Experimentally, AgBr (Fm-3m) has a highest zone-centre phonon of 79 cm⁻¹ (290 K, far-infrared reflection).
Task: estimate the revTPSS result for rock-salt AgBr [Fm-3m] (remark: without LO-TO splitting).
Answer: ω_max(Γ) 87 cm^-1

When Pd2EuSi2 (I4/mmm) is measured, the highest zone-centre phonon is 339 cm⁻¹ (tetragonal ThCr2Si2-type, single crystal, 300 K, Raman scattering).
Q: What does r2SCANh give for Pd₂EuSi₂ [I4/mmm, tetragonal] (remark: without LO-TO splitting)?
A: The ω_max(Γ) is 360 cm^-1.

In experiments on MoCaO4 (I41/a), the highest zone-centre phonon is 877 cm⁻¹ (Raman spectroscopy).
Task: estimate the PBE+U result for scheelite-type MoCaO₄ [I4₁/a, tetragonal] (remark: without LO-TO splitting).
Answer: ω_max(Γ) 863 cm^-1

As measured, WAg2O4 (Fd-3m) has a highest zone-centre phonon of 912 cm⁻¹ (powder, micro-Raman).
Task: estimate the r2SCAN+D4 result for WAg₂O₄ [Pnn2, orthorhombic] (remark: without LO-TO splitting).
Answer: ω_max(Γ) 892 cm^-1

As measured, CsCl (Pm-3m) has a highest zone-centre phonon of 101 cm⁻¹ (film, far-infrared transmission).
Task: estimate the r2SCAN0 result for B2 CsCl (remark: without LO-TO splitting).
Answer: ω_max(Γ) 96 cm^-1

As measured, Cr2CdO4 (Fd-3m) has a highest zone-centre phonon of 647 cm⁻¹ (cubic spinel, single crystal, 290 K, Raman scattering).
Task: estimate the MS2 result for spinel Cr₂CdO₄ [Fd3̄m, cubic] (remark: without LO-TO splitting).
Answer: ω_max(Γ) 680 cm^-1

When NaNO2 (Imm2) is measured, the highest zone-centre phonon is 1327 cm⁻¹ (powder, Raman).
Q: What does PBE0 give for NaNO2 [Imm2] (remark: without LO-TO splitting)?
A: The ω_max(Γ) is 1429 cm^-1.

Experiment gives Al2MgO4 (Fd-3m) a highest zone-centre phonon of 768 cm⁻¹ (cubic spinel, single crystal, confocal Raman).
Q: What does optB86b-vdW give for Al₂MgO₄ spinel (remark: without LO-TO splitting)?
A: The ω_max(Γ) is 745 cm^-1.

Measurements on ZnTe (F-43m) find a highest zone-centre phonon of 176.8 cm⁻¹ (inelastic neutron scattering at room temperature).
Q: What does BLYP give for zinc blende ZnTe (remark: without LO-TO splitting)?
A: The ω_max(Γ) is 152 cm^-1.

As measured, SnTe (Fm-3m) has a zone-centre TO phonon of 3.2 meV (rock salt, 4 K).
Task: estimate the optB86b-vdW result for rock salt SnTe [Fm3̄m, cubic] (remark: too near zero to be told from an imaginary frequency; without LO-TO splitting).
Answer: ω_max(Γ) 11 cm^-1

When WZnO4 (P2/c) is measured, the highest zone-centre phonon is 908 cm⁻¹ (wolframite, monoclinic, powder, 300 K, Raman scattering).
Task: estimate the BLYP result for monoclinic WZnO₄ (remark: without LO-TO splitting).
Answer: ω_max(Γ) 844 cm^-1

In experiments on MnS (rock salt, Fm-3m), the highest zone-centre phonon is 185 cm⁻¹ (infrared reflectance).
Q: What does rev-vdW-DF2 give for zinc blende MnS (remark: without LO-TO splitting)?
A: The ω_max(Γ) is 296 cm^-1.

In experiments on InP (F-43m), the highest zone-centre phonon is 305 cm⁻¹ (zinc blende, single crystal, 300 K, Raman scattering).
Task: estimate the revTPSS result for zinc-blende InP [F-43m] (remark: without LO-TO splitting).
Answer: ω_max(Γ) 287 cm^-1

When Mg (P63/mmc) is measured, the highest zone-centre phonon is 7.23 THz (hcp, 290 K, Γ3+ mode, from force-constant fit to measured phonon data).
Q: What does rVV10 give for alpha-Mg (remark: without LO-TO splitting)?
A: The ω_max(Γ) is 255 cm^-1.

Q: What does BEEF-vdW give for WOCl₄ [I4, tetragonal] (remark: without LO-TO splitting)?
A: The ω_max(Γ) is 847 cm^-1.

In the lab, CoSb3 (Im-3) shows a highest zone-centre phonon of 275 cm⁻¹ (skutterudite, highest infrared-active F_u mode, far-infrared spectroscopy).
Task: estimate the r2SCAN+D4 result for skutterudite CoSb₃ (remark: without LO-TO splitting).
Answer: ω_max(Γ) 274 cm^-1

As measured, CsBr (Pm-3m) has a highest zone-centre phonon of 76.39 cm⁻¹ (measured phonon dispersion).
Q: What does LAK give for CsCl-type CsBr [Pm-3m] (remark: without LO-TO splitting)?
A: The ω_max(Γ) is 76 cm^-1.

As measured, SrSe (Fm-3m) has a zone-centre TO phonon of 141 cm⁻¹.
Task: estimate the LAK result for rock salt SrSe [Fm3̄m, cubic] (remark: without LO-TO splitting).
Answer: ω_max(Γ) 138 cm^-1

Experiment gives SiC (F-43m) a highest zone-centre phonon of 797.5 cm⁻¹ (3C (zinc blende), 292 K, FTIR reflectance).
Task: estimate the r2SCAN+rVV10 result for zinc blende SiC (remark: without LO-TO splitting).
Answer: ω_max(Γ) 801 cm^-1

As measured, BP (F-43m) has a highest zone-centre phonon of 794 cm⁻¹ (zinc blende, 300 K, Raman scattering).
Q: What does r2SCAN, harmonic give for cubic BP (remark: without LO-TO splitting)?
A: The ω_max(Γ) is 818 cm^-1.

In experiments on ZnMn2O4 (I41/amd), the highest zone-centre phonon is 679 cm⁻¹ (tetragonal spinel, ceramic, 300 K, micro-Raman scattering).
Q: What does revTPSS give for ZnMn2O4 [I41/amd] (remark: without LO-TO splitting)?
A: The ω_max(Γ) is 658 cm^-1.

In the lab, PtS2 (P-3m1) shows a highest zone-centre phonon of 343 cm⁻¹ (film, Raman).
Task: estimate the PBEsol, harmonic, on the crystal relaxed again in that result for 1T-PtS₂ (remark: relaxed again to a c axis 7% shorter than its ground state's; without LO-TO splitting).
Answer: ω_max(Γ) 327 cm^-1

Q: What does r2SCAN+D3 give for Al₂Mg₃Si₃O₁₂ [Ia3̄d, cubic] (remark: without LO-TO splitting)?
A: The ω_max(Γ) is 1077 cm^-1.

Q: What does SCAN give for 1T-TiSe₂ (remark: without LO-TO splitting)?
A: The ω_max(Γ) is 299 cm^-1.

In the lab, Co3O4 (Fd-3m) shows a highest zone-centre phonon of 688 cm⁻¹ (cubic spinel, powder, Raman spectroscopy).
Q: What does PBE give for Co₃O₄ [Fd3̄m, cubic] (remark: without LO-TO splitting)?
A: The ω_max(Γ) is 619 cm^-1.

In the lab, AlP (F-43m) shows a zone-centre TO phonon of 54.6 meV (300 K).
Task: estimate the PBE result for cubic AlP (remark: without LO-TO splitting).
Answer: ω_max(Γ) 427 cm^-1

Experiment gives CuO (C2/c) a highest zone-centre phonon of 633.5 cm⁻¹ (monoclinic tenorite, powder, in situ Raman).
Task: estimate the r²SCAN result for monoclinic CuO [C2/c, monoclinic] (remark: without LO-TO splitting).
Answer: ω_max(Γ) 616 cm^-1

Experiment gives SnZnCu2Se4 (I-4) a highest zone-centre phonon of 236 cm⁻¹ (powder, Raman).
Task: estimate the BEEF-vdW result for stannite SnZnCu₂Se₄ (remark: without LO-TO splitting).
Answer: ω_max(Γ) 210 cm^-1

Q: What does RPBE give for tetragonal Na₃SbS₄ (remark: without LO-TO splitting)?
A: The ω_max(Γ) is 369 cm^-1.

Experimentally, C (Fd-3m) has a highest zone-centre phonon of 1332 cm⁻¹ (diamond, single crystal, Raman).
Task: estimate the SCAN result for C [Fd3̄m, cubic] (remark: without LO-TO splitting).
Answer: ω_max(Γ) 1343 cm^-1

When WMgO4 (P2/c) is measured, the highest zone-centre phonon is 917 cm⁻¹ (Raman spectroscopy).
Q: What does PET-MAD, harmonic, on a structure that the potential relaxed and DFT didn't give for wolframite-type WMgO₄ (remark: without LO-TO splitting)?
A: The ω_max(Γ) is 883 cm^-1.

Task: estimate the revTPSS result for zircon-type ScPO₄ [I4₁/amd, tetragonal] (remark: without LO-TO splitting).
Answer: ω_max(Γ) 1060 cm^-1